First-principles data

When PdCuSnSb in P3m1 is calculated with GGA-PBEsol, the lowest optical phonon frequency at Γ (imaginary shown as negative) is 107.9 cm^-1, the phonon resistivity ρ_ph perpendicular to c at T = 300 K is 9.523 μΩ·cm, the phonon contribution to the c-axis resistivity at 300 K is 14.13 μΩ·cm, the e-ph coupling constant is 0.419 and the electron mean free path λ (300 K) is 10.22 nm. When WTiC in #156 is calculated with LDA (remark: doubtful: it includes the strain energy of another functional's geometry), the E_f is -0.55 eV per atom. When GaAs (at 4 GPa) is calculated with PET-OMAD-S (machine-learned potential) (remark: without LO-TO splitting), the highest optical phonon frequency at Γ is 276 cm^-1. In experiments on GaAs (F-43m) at ambient pressure, the highest zone-centre phonon is 269.1 cm⁻¹ (polycrystal, 295 K, micro-Raman). We ran GGA-PBEsol on B2 AuMg in #221 (-0.8% uniaxial strain along [001]) and found that its average volume per atom is 17.3 Å³ per atom. As measured, unstrained AuMg (Pm-3m) has a volume of 17.48 Å³/atom (diffraction). We ran GGA-PBEsol on MoRu in #166 (on the lattice of RuRh) and found that its in-plane ρ_0 × λ (⊥ c) is 3.907 10⁻¹⁶ Ω m² and its ρλ along the c-axis is 5.624 10⁻¹⁶ Ω m². When GaRhLi2 in #216 (on the lattice of Li2AuGa) is calculated with GGA-PBEsol, the mean nearest-neighbour distance is 2.658 angstrom and the average Rh-site bond length (8 nearest neighbors) is 2.658 angstrom. When TiNaS2 in #166 is calculated with PET-OMAD-S (machine-learned potential) (remark: without LO-TO splitting), the highest optical phonon frequency at Γ is 385 cm^-1. We ran GGA-PBEsol on ordered Ta0.5Nb0.5Ag in #123 and found that its E_f is 0.28 eV per atom. When Pb3BaF8 in #221 is calculated with PET-OMAD-S (machine-learned potential), the average volume per atom is 17.7 Å³ per atom. When Au2Y in #139 is calculated with LDA (remark: without LO-TO splitting), the highest optical phonon frequency at Γ is 178 cm^-1. We ran CHGNet 0.3.0 (machine-learned potential) on zinc-blende BeTe (-1% uniaxial strain along [111]) and found that its average volume per atom is 22.4 Å³ per atom. When W2Nb2CN in #99 is calculated with PET-MAD-S 1.6 (machine-learned potential), the average volume per atom is 12.8 Å³ per atom. We ran optB88-vdW on AlBNP in #156 and found that its average volume per atom is 11.8 Å³ per atom. We ran GGA-PBEsol on GaP and found that its average volume per atom is 20.1 Å³ per atom. Experiment gives it a volume of 20.24 Å³/atom (diffraction). When AlB2-type MgB2 in #191 (at 20 GPa) is calculated with WC, the lowest optical phonon frequency at Γ (imaginary shown as negative) is 415.5 cm^-1. When SnCdZnTe3 in P3m1 is calculated with HSE06@PBE, the theoretical band gap is 0.92 eV.